First-principles data

According to HSE12, V2Ru3Zn (P4/mmm) (-2.4% uniaxial strain along [001], other dimensions held) (remark: doubtful: the k-mesh, or the interpolation on it, may be too coarse) has a density of states within about 0.2 eV of the Fermi level of 0.276 states/eV per atom.
At the PET-MAD-S 1.6 (machine-learned potential) level, Ti2NbB2 (P4/mbm) shows a volume of 12.1 Å³ per atom.
According to HISS, LaTiAu2Ga (I-4m2) has a calculated band gap of 0.00 eV.
According to SOGGA, Nb4B2SnSe (P-6m2) has a formation energy of -0.69 eV per atom.
According to HSE, Cu3YLa2O6 (C2/m) has an energy of mixing from YCuO2 and LaCuO2 in the R-3m structure of 8.839 meV/atom.
According to PET-OMat-S (machine-learned potential), ZnMgBaSe3 (Cmcm) has a volume of 25.9 Å³ per atom.
At the r2SCAN+D3(BJ) level, GaInGe2O7 (Imma) (remark: doubtful: the cell and its end members may not have kept one structure) shows an energy of mixing from In2Ge2O7 and Ga2Ge2O7 in the Fd-3m structure of -5.903 meV/atom.
According to r2SCAN+rVV10, CdSr2I6 (C2/m) has a lowest optical phonon at the zone centre (negative if imaginary) of 15.29 cm⁻¹.
At the r²SCAN level, chalcopyrite magnesium germanium diarsenide shows a shear modulus (Hill average) of 29.46 GPa, a Young's modulus (Hill average) of 75.98 GPa, an elastic constant C11 of 92.61 GPa, an elastic constant C12 of 44.29 GPa, an elastic constant C13 of 48.79 GPa and an elastic constant C33 of 74.71 GPa.
At the vdW-DF2 level, W3Se4Te2 (P-3m1) shows a density of states within about 0.2 eV of the Fermi level of 0.524 states/eV per atom.
According to r2SCAN+rVV10, Al2Au4TiSc (P4/mmm) has a formation energy of -0.61 eV per atom.
At the HSE level, Li3ClI2 (Imm2) shows a calculated smallest direct gap of 5.265 eV.
At the HSE06+D3 level, SbSBr (C2/m) (at 8 GPa) shows a volume of 22.1 Å³ per atom. When SbSBr (Pnma) at ambient pressure is measured, the volume is 26.18 Å³/atom (diffraction).
At the GGA-PBEsol level, LiBSe2 (I-42d) (at 3 GPa) shows a static dielectric constant of 8.4.
According to r²SCAN, ordered Zn0.2Cd0.8S0.8Te0.2 (I-4) has a volume of 25.7 Å³ per atom.
According to GGA-PBEsol, magnesium metagermanate (R32) has an elastic constant C33 of 353.4 GPa, an elastic constant C44 of 101.4 GPa, a Poisson's ratio (Hill average) of 0.265, a longitudinal speed of sound in a polycrystal of 8.059 km/s, a transverse speed of sound in a polycrystal of 4.554 km/s and an elastic Debye temperature of 707.4 K. Measurements on MgGeO3 (ilmenite structure, R-3) find a longitudinal speed of sound of 7.97 km/s (polycrystal) and a transverse speed of sound of 4.21 km/s (polycrystal).